Simulation summary

We ran r2SCAN+D3(BJ) on 6R-TaS2 (R3m) (-2.4% uniaxial strain along [1-100]) and found that its average volume per atom is 18.9 Å^3/atom. When unstrained TaS2 (Fmm2) is measured, the volume is 35.06 Å³/atom (diffraction).

We ran DFT-PBEsol on Mn3Ge (P63/mmc) (at 12 GPa) and found that its ΔV/V is -4.960 %.

We ran hybrid DFT (HSE06) on SrTaSbO6 (P312, no. 149) and found that its computed E_gap is 4.70 eV.

We ran DFT (r2SCAN) on ordered Ta0.5Nb0.5Co3 (Pmm2, no. 25) and found that its E_form is -0.05 eV/atom.

We ran DFT (LDA) on MnTaSe3 (manganese tantalum selenide) (P21/m, no. 11) (at p = 1 GPa) and found that its net spin moment is 0.00 μB per atom.

We ran hybrid DFT (HSE06) on Ta4CrW3N4 (tantalum chromium tungsten nitride) (I4mm, no. 107) ((001)-plane biaxial strain: +1.5%) and found that its average volume per atom is 12.2 Å^3/atom.

When ordered BaPdSe0.5S1.5 (Ima2, no. 46) is calculated with DFT (r2SCAN), the mass per unit volume is 5.173 g/cc, the mean nearest-neighbor separation is 2.580 Å, the cell parameter a is 11.41 Å, the lattice parameter b is 6.911 Å and the lattice parameter c is 10.79 Å.

We ran mTASK on SrRuTeO6 (P312, no. 149) ((0001)-plane biaxial strain: -0.75%) and found that its computed E_gap is 0.65 eV.

We ran DFT-PBEsol on KNiO6I (P312, no. 149) (+1.2% axial strain in the [0001] direction) and found that its E_onset (α = 10 μm⁻¹) is 1.530 eV, its reflectivity R(λ = 589 nm) is 23.56 %, its n(589 nm) is 2.535, its absorption index k at 589 nm is 0.877, its n(193 nm) is 1.261 and its absorption index k at 193 nm is 0.164.

We ran hybrid DFT (HSE06) on Au3Mg4 intermetallic (I4/mmm, no. 139) and found that its computed E_gap is 0.00 eV.

We ran SOGGA on cerium niobate (CeNbO4) (C2/c, no. 15) and found that its net spin moment is 0.17 μB per atom.

We ran MACE-MPA-0 (machine-learned potential) on ordered La2Y2Sn0.5Ge1.5C (Amm2, no. 38) and found that its average volume per atom is 26.3 Å^3/atom.